With DFT (PBE), we obtain for Ir2ZrGa (P63/mmc) a crystal density of 13.25 g/cm3, a formation energy with respect to competing phases of 62 meV atom⁻¹, an energy of cohesion of 6.55 eV atom⁻¹ and a DOS(EF) of 0.53 per eV per atom.

Calculations on the lutetium zinc hafnium oxide Lu2ZnHfO6 (Cmc21) with r²SCANh yield a formation energy of -3.41 eV atom⁻¹.

Calculations on BiSiS3 (P21/c) with r²SCAN+rVV10 yield a crystal density of 4.82 g/cm3 and a formation energy with respect to competing phases of 39 meV atom⁻¹.

Calculations on LiAlO2 (P63mc) (wavelength: 1064) with at 1064 nm, r²SCAN carried to HSE06's gap by Miller's rule yield a highest phase-matchable effective SHG coefficient at 1064 nm of 0.02 pm/V, a NLO FOM d²/n³ (phase-matched, 1064 nm) of 0.00 pm²/V², a powder d_eff (λ = 1064 nm) of 0.11 pm/V and a largest nonlinear optical coefficient d at 1064 nm with all waves polarised in the same direction of 0.27 pm/V.

Calculations on the scandium cobalt carbide Sc2CoC2 (Immm) (no spin) with r2SCAN meta-GGA yield a volume per atom of 10.8 Å³/atom.

With r2SCAN meta-GGA, we obtain for silver bismuth selenide (Fd-3m) a volume per atom of 24.9 Å³/atom. As measured, AgBiSe2 (R-3m) has a volume of 24.77 Å³/atom (diffraction).

With HSE06 hybrid DFT, we obtain for BiTaO4 (Cmc21) a theoretical lowest direct bandgap of 4.44 eV, a crystal density of 8.96 g/cm3 and a formation energy with respect to competing phases of 21 meV atom⁻¹. In the lab, BiTaO4 (phase not stated) shows a density of 9.149 g/cm³ (from XRD lattice parameters). In the lab, BiTaO4 (P-1) shows a band gap of 3.06 eV (powder, UV-vis diffuse reflectance).

With DFT (PBE), we obtain for BiCe4N2Te (P4mm) a highest magnetic moment on any atom of 0.82 μB, a saturation magnetization of 0.24 T, a magnitude of the spin polarisation of the Fermi-level density of states of 87 % and an energy change from FM to the most stable non-FM ordering of 3 meV per magnetic atom.

With r2SCAN meta-GGA, we obtain for the zirconium palladium boride ZrPdB (F-43m) a volume per atom of 15.0 Å³/atom.

With r²SCAN+rVV10, we obtain for beta-tin-type InSb (I-4m2) a formation energy of -0.04 eV atom⁻¹. Experiment gives InSb (F-43m) a formation enthalpy of -30.5 kJ/mol (298.15 K).

Calculations on the zinc iron chromium oxide ZnFe4CrO8 (I-4m2) with r²SCAN+U yield a crystal density of 5.13 g/cm3 and a formation energy with respect to competing phases of 135 meV atom⁻¹.

With r²SCAN+rVV10, we obtain for the cesium magnesium phosphide CsMgP (P4/nmm) a crystal density of 3.67 g/cm3, a formation energy with respect to competing phases of -156 meV atom⁻¹ and an energy of cohesion of 2.87 eV atom⁻¹.